DFT results

Experimentally, LiYF4 (I41/a) has a shear modulus of 32 GPa, a Young's modulus of 75 GPa (tetragonal, single crystal, 300 K), a Poisson's ratio of 0.33 (laser rod material), a C11 of 121 GPa (single crystal), a C12 of 60.9 GPa (ultrasonic) and a C13 of 52.6 GPa (ultrasonic). We ran PBE0 on lithium yttrium fluoride (I4<sub>1</sub>/a) and found that its isotropic shear modulus is 35.5 GPa, its isotropic Young's modulus is 93.5 GPa, its isotropic Poisson's ratio is 0.316, its elastic constant C11 is 125 GPa, its elastic constant C12 is 54.1 GPa and its elastic constant C13 is 61.7 GPa.

Measurements on LaC2 (I4/mmm) find a = 3.932, c = 6.574 Å (tetragonal CaC2-type, powder XRD). When CaC2-type lanthanum dicarbide is calculated with rVV10, the lattice constant a is 3.975 Å and the lattice constant c is 6.610 Å.

Experiment gives Cs2CuCl4 (Pnma) a bulk modulus of 15 GPa. When Cs2CuCl4 (Pnma) is calculated with rev-vdW-DF2, the bulk modulus is 15 GPa.

We ran revPBE+D3 on ilmenite-type nickel titanium oxide (remark: D3 may have made this false; the highest polar mode's) and found that its TO phonon at Γ is 642 cm⁻¹.

Experiment gives EuF2 (Fm-3m) a volume of 16.23 Å³/atom (diffraction). We ran r2SCAN+D4 on europium difluoride (Fm-3m) and found that its volume is 16.2 Å³/atom.

We ran vdW-DF2 on Re<sub>4</sub>Si<sub>7</sub> (Cm) and found that its volume is 14.9 Å³/atom.

Experiment gives GdNi (Cmcm) a formation enthalpy of -0.314 eV/atom (powder, direct synthesis calorimetry). We ran PET-OMATPES (a learned potential that was trained on r2SCAN), at its own relaxed structure and not DFT's on GdNi (Cmcm) and found that its formation energy is -0.30 eV/atom.

When Na2In2SiS6 (Cc) is calculated with LAK, the formation energy is -1.08 eV/atom.